Task: estimate the DFT-PBE result for a (001) film of HfC (about 9 Å thick, with Nb for the outermost Hf).
Answer: near-Fermi-level density of states (DOS, window half-width ≈ 0.2 eV) 0.204 states/eV per atom

Q: What does r2SCAN+D3(BJ) give for a sheet of In2TeSe (P63mc) (1 layer) (remark: doubtful)?
A: The valence band maximum below the vacuum level is 5.62 eV.

Task: estimate the DFT (LDA) result for a (110)-oriented surface of tetragonal AsNb (I41md, #109) (6.1 Å thick film).
Answer: work function 4.12 eV

Q: What does DFT-PBEsol give for NbW2Mo (Pmmm)?
A: The near-Fermi-level density of states (DOS, window half-width ≈ 0.4 eV) is 0.459 states/eV per atom.

Q: What does revPBE+D3(BJ) give for the (11-20) surface of Si2CGe (R3m) (10.0 Å film)?
A: The near-Fermi-level density of states (DOS, window half-width ≈ 0.2 eV) is 0.305 states/eV per atom.

Task: estimate the DFT-PBEsol result for a (11-20)-oriented surface of rhombohedral HgN2Sn (R3m, #160) (3.6 Å thick film).
Answer: electron affinity χ 4.59 eV

Q: What does MACE-MPA-0 (machine-learned potential) give for monoclinic Ge2MgO6Zn (C2/c, #15)?
A: The formation energy is -2.01 eV/atom.

Task: estimate the PBE0@PBE result for a (010)-oriented surface of α-PbO2-type GeO2 (13.5 Å thick film).
Answer: calculated bandgap 3.66 eV
Experiment gives bulk GeO2 (rutile, P42/mnm) a band gap of 4.68 eV.

Task: estimate the DFT-PBEsol result for an Y-for-Zr substitution (site 1 of 2) in a sheet of HfS8TaZr2 (1/4 substitution).
Answer: substitution energy E_sub -0.43 eV

Task: estimate the PET-OMat-S (machine-learned potential) result for monoclinic CGe5Si5Sn (Cm, #8).
Answer: Voigt–Reuss–Hill shear modulus 52.09 GPa, isotropic Young's modulus in the Voigt–Reuss–Hill (VRH) scheme 127.4 GPa, maximum zone-centre vibrational frequency of the computational cell 709.3 cm⁻¹, SnSi5Ge6–SnSi5C6 mixing energy (Cm endmembers as reference) 89.22 meV/atom, ν (Hill average) 0.223 and empirical Vickers hardness estimate 7.866 GPa

Task: estimate the PET-OMat-S (machine-learned potential) result for tetragonal AlInN2 (P-4m2, #115).
Answer: Voigt–Reuss–Hill shear modulus 80.49 GPa, isotropic Young's modulus in the Voigt–Reuss–Hill (VRH) scheme 205.3 GPa, InN–AlN mixing energy (F-43m endmembers as reference) 62.09 meV/atom, ν (Hill average) 0.275, isotropic aggregate V_P 6.948 km s⁻¹ and S-wave velocity of the polycrystalline material 3.870 km s⁻¹

Task: estimate the DFT (r2SCAN) result for the (11-20) surface of Li2BiNbO6 (R-3) (5.3 Å film).
Answer: calculated bandgap 1.70 eV

Task: estimate the DFT (LDA) result for monoclinic BNa3Se3 (C2/c, #15).
Answer: calculated bandgap 1.85 eV

Task: estimate the DFT-PBEsol result for a N-for-O substitution (next to 1 Si) in orthorhombic O4SiSn (Cmmm, #65) (in-plane biaxial strain of +0.8%, (001)-oriented ({001} in the tetragonal setting), 1 of 16 sites doped) (remark: doubtful).
Answer: largest on-site spin moment 0.499 μ_B

Q: What does DFT-PBE give for a Sc-for-La substitution in rock-salt LaTe (1/16 substitution)?
A: The substitution energy E_sub is 1.35 eV.

Task: estimate the r2SCAN+rVV10 result for a neutral Hf vacancy in HfNCl (R-3m) (under +1.6% of biaxial strain in the (0001) plane (on the ordered crystal's own axes), 24-atom cell) (remark: doubtful).
Answer: calculated largest energy gap near the Fermi level 1.947 eV and calculated occupied-unoccupied gap 0.678 eV
Experiment gives undoped HfNCl (β, R-3m) a band gap of 3.5 eV (indirect, approximate).

Task: estimate the DFT-PBE result for a neutral Mo vacancy defect in hexagonal Mo2N5TaW2 (P-6m2, #187) (40-atom supercell).
Answer: mean outward displacement of first-shell atoms from the defect site 0.029 Å and largest displacement magnitude among host-lattice atoms 0.132 Å

Task: estimate the DFT (LDA) result for a (010)-oriented surface of orthorhombic IrPtSi2 (Pmc21, #26) (18.2 Å thick film).
Answer: near-Fermi-level density of states (DOS, window half-width ≈ 0.2 eV) 0.184 states/eV per atom

Task: estimate the DFT (r2SCAN) result for a (110)-oriented surface of monoclinic MgO6V2 (C2/m, #12) (6.4 Å thick film).
Answer: valence band maximum below the vacuum level 7.90 eV

Task: estimate the DFT-PBE result for SbAs (C2/m).
Answer: cell length a 7.793 Å, unit-cell edge length b 4.117 Å, c 7.085 Å, volumetric mass density 6.065 g/cm^3, average nearest-neighbor distance ⟨d_NN⟩ 2.675 Å and average distance d_avg from Sb to the 6 nearest atoms 3.081 Å
In the lab, SbAs (allemontite, R-3m) shows a density of 6 g/cm³.

Task: estimate the DFT-PBEsol result for As substituting for Se in a sheet of VSe2 (12.5% As) (remark: doubtful).
Answer: work function 5.20 eV

Task: estimate the DFT (LDA) result for Ba substituting for Rb in CsRbSb2O6 (Fm-3m) (1 in 4).
Answer: near-Fermi-level density of states (DOS, window half-width ≈ 0.4 eV) 0.097 states/eV per atom

Q: What does LAK give for an Al-for-Ge substitution in CGeTi2 MAX phase (P63/mmc, #194) (x_Al = 12.5%)?
A: The near-Fermi-level density of states (DOS, window half-width ≈ 0.4 eV) is 0.371 states/eV per atom.

Task: estimate the MACE-MPA-0 (machine-learned potential) result for monoclinic NbTe2.
Answer: V/N 27.6 Å³ per atom
In the lab, NbTe2 (C2/m) shows a volume of 26.20 Å³/atom (diffraction).

Q: What does PBE0@PBE give for a (0001)-oriented surface of rhombohedral Al2S3 (R-3c, #167) (8.2 Å thick film)?
A: The calculated bandgap is 4.09 eV.
Measurements on bulk Al2S3 (P61) find a band gap of 4.1 eV.

Q: What does DFT-PBEsol give for rhombohedral GaO3Sc (R32, #155) (remark: doubtful)?
A: The direction-averaged hole mass m_h (harmonic mean) is 1.412 mₑ.

Task: estimate the DFT-PBEsol result for a (010)-oriented surface of monoclinic As4LaPd4Sr (C2/m, #12) (6.5 Å thick film).
Answer: γ_surf 1.07 J/m^2

Q: What does WC give for a (001)-oriented surface of B20 AlPt (9.8 Å thick film)?
A: The near-Fermi-level density of states (DOS, window half-width ≈ 0.2 eV) is 0.327 states/eV per atom.

Task: estimate the RPBE result for an Ag-for-Au substitution (next to 6 Ga and 3 Mg) in trigonal AuGaMg (P31m, #157) (1/9 substitution).
Answer: near-Fermi-level density of states (DOS, window half-width ≈ 0.4 eV) 0.286 states/eV per atom

Q: What does PET-OMat-S (machine-learned potential) give for a (010)-oriented surface of monoclinic AsGaInP (Cm, #8) (10.3 Å thick film)?
A: The γ_surf is 0.54 J/m^2.

Task: estimate the MACE-MPA-0 (machine-learned potential) result for rhombohedral Al2BiO6Ti (R3, #146).
Answer: formation energy -2.54 eV/atom

Q: What does WC give for a (001)-oriented film of GeRh (t ≈ 10 Å, outermost Ge atoms replaced with As)?
A: The calculated bandgap is 0.00 eV.